With r²SCAN, we obtain for Pd4ZnAlI [P4/mmm] a volume of 18 Å³/atom. Calculations on InAlN2 [P1] with r²SCAN+rVV10 yield a volume of 13 Å³/atom. With r²SCAN, we obtain for Y7AlTcSi7O28 [P1] a volume of 13 Å³/atom. Calculations on SrBiO3 [R-3] with r²SCAN yield a volume of 16 Å³/atom. In experiments on SrBiO3 (P21/c), the volume is 15.38 Å³/atom (diffraction). With r²SCAN, we obtain for Al39HfN40 [Cm] a volume of 11 Å³/atom. With r²SCAN, we obtain for PbHg6As2S2F6 [P3m1] a volume of 26 Å³/atom. With r²SCAN+rVV10, we obtain for InClF2 [C222_1] a volume of 17 Å³/atom. With r²SCAN, we obtain for FeIn2 [P4/mmm] a volume of 21 Å³/atom. With r²SCAN, we obtain for TiTa3N4 [P-6m2] a volume of 11 Å³/atom. With r²SCAN+rVV10, we obtain for CsHf4Ti2Si10Te2 [Amm2] a volume of 19 Å³/atom. With r²SCAN+rVV10, we obtain for ZrPd2 [P6_222] a volume of 17 Å³/atom. With r²SCAN, we obtain for Hf6Sn3C4 [P6_3/mmc] a volume of 16 Å³/atom. Calculations on arsenic pentoxide [C2/c] with HSE yield a volume of 12 Å³/atom. Measurements on As2O5 (P212121) find a volume of 12.07 Å³/atom (diffraction). With r²SCAN, we obtain for Fe2Co3 [I4/mmm] a volume of 11 Å³/atom. With r²SCAN, we obtain for La11AgNb4O28 [P1] a volume of 15 Å³/atom. Calculations on calcium indium sulfide [Fddd] with r²SCAN+rVV10 yield a volume of 24 Å³/atom. Experiment gives CaIn2S4 (Fd-3m) a volume of 22.33 Å³/atom (diffraction).